Calculated properties

| formula | symmetry | system | functional | remark | result | measured |
|---|---|---|---|---|---|---|
| Li2HOI | Pnma | - | DFT (PBEsol) | - | calculated E_g (direct) 4.375 eV | - |
| Hg2BiCl | R3m | at 1 GPa | PBE+D4 | - | average DOS within approximately ±0.2 eV of the Fermi level 0.355 states/eV per atom | - |
| In1 K1 O6 Zr2 | P4/mmm, #123 | at 5 GPa | DFT (r2SCAN) | - | a-axis lattice constant 4.062 Å; cell length c 8.117 Å; crystal density 5.361 g/cm³; average nearest-neighbor distance 2.178 Å; mean distance d_avg of the 6 nearest atoms from the Zr site 2.048 Å | - |
| PbBi2TiO6 | R3 | - | DFT (r2SCAN) | - | θ_D from the mean sound velocity 163.0 K | - |
| Bi1 Cu1 O2 | R-3m, #166 | - | DFT (PBE) | - | crystal density 9.287 g/cm³; average nearest-neighbor distance 2.379 Å; a-axis lattice constant 3.571 Å; cell length c 14.79 Å; mean distance d_avg of the 6 nearest atoms from the Cu site 2.354 Å | - |
| Cd5 Se2 Te3 | Cm, #8 | - | DFT (r2SCAN) | - | a-axis lattice constant 14.98 Å; b-axis lattice constant 4.528 Å; cell length c 11.06 Å; crystal density 5.622 g/cm³; average nearest-neighbor distance 2.732 Å; conventional unit cell angle β 119.7 ° | - |
| CoAg2Cu5 | P3m1 | - | DFT (LDA) | doubtful: it includes the strain energy of another functional's geometry | formation energy 0.23 eV per atom | - |
| Al1 Ga1 O3 | R-3, #148 | (0001) in-plane biaxial strain of +3% | PET-OMat-S (machine-learned potential) | - | volume 9.8 Å³ per atom | - |
| Ge1 O8 Zr3 | Pmmm, #47 | with the lattice vectors of Sn3GeO8 | DFT (PBEsol) | - | calculated E_g (direct) 1.161 eV | - |
| Lu2Si2O7 (lutetium disilicate) | C2/m, #12 | (001) in-plane biaxial strain of +1% | SCAN | - | calculated bandgap 5.16 eV | unstrained Lu2Si2O7 (C2/m): optical gap = 7.15 eV (10 K, exciton peak in synchrotron VUV luminescence excitation) |
| Ge2Sc2Te5 | P-3m1 | - | rVV10 | - | formation energy -0.67 eV per atom | - |
| Al1 In1 O5 Zn2 | P63/mmc, #194 | - | DFT (r2SCAN) | doubtful: it includes the strain energy of another functional's geometry | formation energy -2.18 eV per atom | - |
| Al4 As3 P1 | Pmm2, #25 | (001) in-plane biaxial strain of +1.5% | DFT (PBEsol) | - | calculated bandgap 1.18 eV | - |
| Au2 Ge2 Nd1 | I4/mmm, #139 | - | rSCAN | doubtful: the run may have ended in a false, metastable or unconverged electronic or spin state | average DOS within approximately ±0.2 eV of the Fermi level 1.155 states/eV per atom; spin polarisation near the Fermi level 75.04 % | - |
| orthorhombic La2TiO5 | - | - | DFT (PBE) | - | volume 15.7 Å³ per atom | volume = 15.32 Å³/atom (diffraction) |
| Ni3 O4 | I41/amd, #141 | with the lattice vectors of Mn3O4 | DFT (PBEsol) | doubtful | average nearest-neighbor distance 1.946 Å; mean distance d_avg of the 4 nearest atoms from the Ni site 1.959 Å | - |
| Cs3 F5 Pt1 | P4/mbm, #127 | - | DFT (r2SCAN) | - | volume 23.0 Å³ per atom | - |
| MoSe2 (molybdenum(IV) selenide) | - | 2D slab, strained -1.5% along both in-plane axes | GFN1-xTB (tight binding) | without LO-TO splitting | top zone-centre optical mode 308 1/cm | - |
| Ni5 Pd3 | P2/m, #10 | shear strain of +2.25% between the [100] and [010] directions | MEAM (force field) | - | ΔE vs. the undeformed cell 1.593 meV atom⁻¹; τ 1.796 GPa | - |
| Li2 O6 S1 Zr1 | R3, #146 | - | HSE06@PBE | - | calculated bandgap 4.89 eV | - |
| Hf2 N5 Ta3 | Amm2, #38 | - | DFT (PBEsol) | - | volume 11.0 Å³ per atom | - |
| WRu2Al | P4/mmm | - | SevenNet-l3i5 (machine-learned potential) | doubtful: it relaxed to a cell whose proportions differ from the given one's by over 8% | compression modulus 192 GPa | - |
| CdSnO3 (cadmium metastannate) | C2/m, #12 | - | DFT (LDA) | doubtful | harmonic average of the effective mass of holes over crystal directions 2.035 mₑ | - |
| Co1 Pt1 Si1 | F-43m, #216 | - | SevenNet-l3i5 (machine-learned potential) | - | formation energy -0.55 eV per atom | - |
| SiO2 (silicon(IV) oxide) | P6322, #182 | at 4 GPa | DFT (PBE) | without LO-TO splitting | top zone-centre optical mode 1274 1/cm | SiO2 (P42/mnm) at ambient pressure: highest zone-centre phonon = 966.2 cm⁻¹ (Raman) |
| H2 Ni1 O2 | P-3m1, #164 | at 1 GPa | B3LYP | - | total magnetic moment per atom 0.40 Bohr magnetons per atom | - |
| Li7 O6 Ta1 | R3, #146 | [1-100] axis strained uniaxially by +0.75% | DFT (PBEsol) | - | mean ε_trans -0.206 % | - |
| scheelite-type silver(I) perrhenate | - | - | DFT (PBE) | - | Voigt–Reuss–Hill shear modulus 4.67 GPa; VRH Young's modulus 13.31 GPa; elastic stiffness coefficient c11 42.15 GPa; elastic stiffness coefficient c12 12.71 GPa; elastic stiffness coefficient c13 31.88 GPa; elastic stiffness coefficient c33 50.75 GPa | - |
| AlAs (aluminium arsenide) | - | shear strain of +4.5% between the [110] and [001] directions | DFT (PBEsol) | - | min. optical phonon freq. at Γ (imag. as negative) 348.1 1/cm; relative permittivity ε_r (electronic contribution, averaged over directions) 9.631 | unstrained AlAs (sphalerite, F-43m): electronic permittivity = 8.16 (extrapolated to high frequency) |
| Fe1 Mn1 S1 Se1 | R3m, #160 | (10-10) in-plane biaxial strain of -1.2% | DFT (PBEsol) | - | strain perpendicular to the (10-10) plane 1.206 % | - |
| TiSiO4 (titanium orthosilicate) | P-3m1, #164 | - | DFT (PBE) | - | conduction-band effective mass 1.27 mₑ | - |
| Sr2AlTaO6 (strontium aluminum tantalate) | P4/mmm, #123 | (110) in-plane biaxial strain of -0.75% | DFT (r2SCAN) | - | volume 12.0 Å³ per atom | - |